Simulation summary

r2SCAN+D3(BJ) predicts that Sn2TiS2Se4 in P-3m1 (+3% biaxial strain in the (0001) plane) (remark: without LO-TO splitting) has a highest-frequency Γ mode without LO–TO splitting of 282 cm-1.
SevenNet-0+D3(BJ) (machine-learned potential) predicts that ILaN2Th in P21/m (pressure: 2 GPa) (remark: without LO-TO splitting) has a highest-frequency Γ mode without LO–TO splitting of 586 cm-1.
DFT-PBEsol predicts that AgAlS2 in C2 (remark: without LO-TO splitting) has a highest-frequency Γ mode without LO–TO splitting of 456 cm-1.
DFT-r2SCAN gives zinc-blende BeSe in F-43m (-0.5% (001) biaxial strain) (remark: without LO-TO splitting) a highest-frequency Γ mode without LO–TO splitting of 501 cm-1. Experiment gives BeSe (F-43m) a highest zone-centre phonon of 501 cm⁻¹ (film, Raman scattering).
DFT-r2SCAN predicts that Zn3Ga2Se6 in R3 (+2% uniaxial strain along [0001], other dimensions held) (remark: without LO-TO splitting) has a highest-frequency Γ mode without LO–TO splitting of 246 cm-1.
DFT-PBEsol predicts that CrNb2Zn in P4/mmm (remark: without LO-TO splitting) has a highest-frequency Γ mode without LO–TO splitting of 262 cm-1.
DFT-HSE06 predicts that BiCuIn in P63mc (remark: without LO-TO splitting) has a highest-frequency Γ mode without LO–TO splitting of 142 cm-1.
DFT-PBEsol predicts that Ti2Mo2C3 in C2/m (+2.25% biaxial strain in the (001) plane, other dimensions held) (remark: without LO-TO splitting) has a highest-frequency Γ mode without LO–TO splitting of 703 cm-1.
DFT-r2SCAN predicts that PbSe in P21/m (pressure: 1.5 GPa) (remark: without LO-TO splitting) has a highest-frequency Γ mode without LO–TO splitting of 166 cm-1.
DFT (LDA) gives PbTe2 in I4/mcm (shear strain of +4.5% between the [110] and [001] directions) (remark: without LO-TO splitting) a highest-frequency Γ mode without LO–TO splitting of 165 cm-1.
DFT (LDA) predicts that In2Mg6N in Fm-3m (remark: without LO-TO splitting) has a highest-frequency Γ mode without LO–TO splitting of 452 cm-1.
BEEF-vdW predicts that SrCO3 in R3m (remark: without LO-TO splitting) has a highest-frequency Γ mode without LO–TO splitting of 1391 cm-1. Measurements on SrCO3 (Pnma) find a highest zone-centre phonon of 1546 cm⁻¹ (298 K, Raman spectroscopy).
PET-OMAD-S (machine-learned potential) gives LiTaO2 in P63/mmc (remark: without LO-TO splitting) a highest-frequency Γ mode without LO–TO splitting of 677 cm-1.
DFT-HSE06 gives Ba2PtAu in Amm2 (remark: without LO-TO splitting) a highest-frequency Γ mode without LO–TO splitting of 104 cm-1.
DFT-PBEsol predicts that Br5ClRb2Ru in I4mm (remark: without LO-TO splitting) has a highest-frequency Γ mode without LO–TO splitting of 305 cm-1.
DFT-HSE06 gives AsMo2Sc4Te in Cmmm (remark: without LO-TO splitting) a highest-frequency Γ mode without LO–TO splitting of 267 cm-1.